CH2P4 (P1) / LDA (remark: doubtful: it includes the strain energy of another functional's geometry) / enthalpy of formation: 0.29 eV per atom
Y2Si2O7 (P21/m), +1% biaxial strain in the (001) plane / r2SCAN / harmonic mean of the directional hole effective masses: 4.572 m0 / energy relative to the unstrained structure: 1.621 meV atom⁻¹ / mean in-plane normal stress in the tension-positive convention: 2.290 GPa
CuSiAsS (R3m) / LAK / volume: 19.9 Å³ per atom
ScIn3AlN5 (Imm2), (001) biaxial strain, ε = +2% / r2SCAN / energy relative to the unstrained structure: 4.658 meV atom⁻¹ / mean in-plane normal stress in the tension-positive convention: 2.585 GPa
Co2AgNi (P4/mmm) / EAM (force field) / polycrystalline shear modulus in the Voigt-Reuss-Hill approximation: 47.25 GPa / Hill-averaged Young's modulus: 128.0 GPa / C11: 178.6 GPa / C12: 130.1 GPa / C13: 129.1 GPa / C33: 181.8 GPa
LaCu2BiO2Te2 (Cmm2), Cmm2 order / r2SCAN / volume: 20.0 Å³ per atom
TaWS3Se (P3m1) / r2SCAN+D3(BJ) / ρ: 7.735 g/cm³ / average nearest-neighbor distance: 2.455 Å / unit-cell parameter a: 3.277 Å / unit cell dimension c: 24.92 Å / avg. NN distance at the Ta site (6 neighbors): 2.455 Å
C4H8N2O4 (C2/m) / rVV10 / volume: 9.3 Å³ per atom [measured: volume 9.35 Å³/atom (diffraction)]
NiCo3Si8 (Cmmm) / PBEsol / enthalpy of formation: -0.58 eV per atom
PtAlO4 (Cmmm) / r2SCAN / N(E) within ~0.4 eV of E_F: 0.392 states/eV per atom / energy difference ΔE with respect to the I41md ordered configuration: 17.07 meV atom⁻¹
La3CuSnSe7 (P63), (0001) biaxial strain, ε = -1% / PBEsol0 / calculated E_g (direct): 2.946 eV
Au4Ga3Bi3 (P3m1) / MACE-MPA-0 (machine-learned potential) / volume: 24.2 Å³ per atom
Co5PdAl6 (Cmmm), +1.5% uniaxial deformation along [010], cell otherwise fixed / PBEsol / magnetic moment: 0.11 μB/atom
Nb6FeSb2 (P-62m) / PBEsol / lowest zone-centre optic mode frequency (negative when imaginary): 56.33 cm^-1
Fe4Co2PdNi (P4mm), at 4 GPa / MACE-MPA-0 (machine-learned potential) (remark: doubtful: it relaxed to a cell whose proportions differ from the given one's by over 8%) / volume: 12.0 Å³ per atom
KNaSrCaI6 (R3) / PBEsol / unit-cell parameter a: 8.240 Å / unit cell dimension c: 21.62 Å / ρ: 3.727 g/cm³ / average nearest-neighbor distance: 3.165 Å / shortest center-to-vertex distance in the K coordination polyhedron: 3.387 Å / maximum first-shell bond length around potassium: 3.574 Å
V2CrRh5 (Amm2), ordered Amm2 structure with 50% unlike-atom pairs / HSE06 / N(E) within ~0.4 eV of E_F: 0.684 states/eV per atom
Hf4NiPd7Al4 (P-43m) / r2SCAN+rVV10 / N(E) within ~0.4 eV of E_F: 0.532 states/eV per atom
oxammite (C2H10N2O5), external pressure of 2 GPa / rVV10 (remark: doubtful: two programs disagree under rVV10) / harmonic mean of the directional hole effective masses: 4.167 m0
AgCo4Ni3 (P3m1), -0.75% biaxial strain in the (0001) plane / PBEsol / magnetic moment: 1.04 μB/atom
Y3Au2Ag3 (P-62m) / PBEsol / calculated VBM–CBM gap: 0.00 eV
NbCu2 (Immm) / r2SCAN / enthalpy of formation: 0.12 eV per atom
AlCuS2 (R-3m), on the lattice of ScCuS2 / HSE06 / conduction-band effective mass: 0.39 m0 [measured: unstrained AlCuS2 (I-42d): electron mass 0.12 m_e (single crystal, exciton reflectivity analysis)]
SnCd3SeTe3 (Amm2) / PET-MAD-S 1.6 (machine-learned potential) (remark: without LO-TO splitting) / highest-frequency Γ mode without LO–TO splitting: 160 cm^-1